1. LiNa2Sb (P63mc): PET-OMAD-S (machine-learned potential) mean atomic volume 25.8 Å3/atom
2. zinc-blende BeSe (F-43m), at 6 gigapascals: PET-OMat-S (machine-learned potential) mean atomic volume 16.2 Å3/atom
3. stishovite (SiO2) (P42/mnm): PET-OMat-S (machine-learned potential) mean atomic volume 8.0 Å3/atom [experiment: volume 7.77 Å³/atom (diffraction)]
4. hexagonal Ag2O (P-3m1): RPBE mean atomic volume 15.6 Å3/atom [experiment: Ag2O (Pn-3m): volume 17.98 Å³/atom (diffraction)]
5. L12 AuCu3 (Pm-3m): vdW-DF-cx mean atomic volume 13.0 Å3/atom [experiment: volume 13.08 Å³/atom (diffraction)]
6. TiAu2Al (Fm-3m): optB88-vdW mean atomic volume 16.8 Å3/atom
7. Hg2La (P6/mmm): MS2 mean atomic volume 25.6 Å3/atom [experiment: volume 25.83 Å³/atom (diffraction)]
8. ZnNaAs (P4/nmm): LDA mean atomic volume 19.0 Å3/atom
9. Al2BP3 (I-4m2): PBEsol mean atomic volume 17.2 Å3/atom
10. HgCdSe2 (P3m1): PBEsol mean atomic volume 28.7 Å3/atom
11. 2H-SiC (P63mc), started as wurtzite: r2SCAN mean atomic volume 10.3 Å3/atom [experiment: volume 10.34 Å³/atom (diffraction)]
12. NbC (Cmcm): PBEsol mean atomic volume 12.0 Å3/atom [experiment: NbC (Fm-3m): volume 11.16 Å³/atom (diffraction)]
13. Pd3Ru (Pm-3m): PET-OMAD-S (machine-learned potential) mean atomic volume 14.2 Å3/atom
14. zinc-blende GeC: PET-OMAD-S (machine-learned potential) mean atomic volume 11.9 Å3/atom
15. IrHg2 (P4/mmm): r2SCAN mean atomic volume 21.7 Å3/atom
16. NbTa3C2 (P3m1): RPBE mean atomic volume 14.2 Å3/atom
17. cubic BaF2 (Fm-3m), at 8 gigapascals: LDA mean atomic volume 16.9 Å3/atom [experiment: BaF2 (Fm-3m) at ambient pressure: volume 19.86 Å³/atom (diffraction)]
18. L12 AlTi3: PET-OMAD-S (machine-learned potential) mean atomic volume 16.1 Å3/atom [experiment: AlTi3 (P63/mmc): volume 16.72 Å³/atom (300 K, diffraction)]
19. B20 CoSi: PBEsol mean atomic volume 10.5 Å3/atom
20. nickeline (NiAs): r2SCAN mean atomic volume 14.1 Å3/atom [experiment: volume 14.07 Å³/atom (diffraction)]
21. InGaP2 (P3m1): GFN1-xTB (tight binding) mean atomic volume 24.1 Å3/atom
22. layered LiRhO2 (R-3m), -3% biaxial strain in the (0001) plane: PBE mean atomic volume 9.6 Å3/atom
23. InTi2 (I4/mmm): r2SCAN mean atomic volume 18.6 Å3/atom
24. VTiC (R3m): MACE-MPA-0 (machine-learned potential) mean atomic volume 12.0 Å3/atom
25. Ru2TiTa (P4/mmm): r2SCAN+rVV10 mean atomic volume 15.0 Å3/atom
26. Ca4SeS3 (Pm-3m): PBE mean atomic volume 24.4 Å3/atom
27. GaAs, -0.5% [110] uniaxial strain: PBE mean atomic volume 23.7 Å3/atom [experiment: unstrained GaAs (F-43m): volume 22.59 Å³/atom (diffraction)]
28. AlBaSi (P-6m2): PBE mean atomic volume 27.9 Å3/atom
29. rock-salt BaSe (Fm-3m), +0.5% biaxial strain in the (001) plane: PBEsol mean atomic volume 35.6 Å3/atom [experiment: unstrained BaSe (Fm-3m): volume 35.94 Å³/atom (diffraction)]
30. Heusler GaNi2Hf: PBEsol mean atomic volume 13.5 Å3/atom [experiment: volume 13.81 Å³/atom (diffraction)]
31. AlInP2 (P3m1), under biaxial strain of +0.8% in the (0001) plane: PBEsol mean atomic volume 23.1 Å3/atom
32. hexagonal NiS: r2SCAN mean atomic volume 13.2 Å3/atom [experiment: volume 13.60 Å³/atom (diffraction)]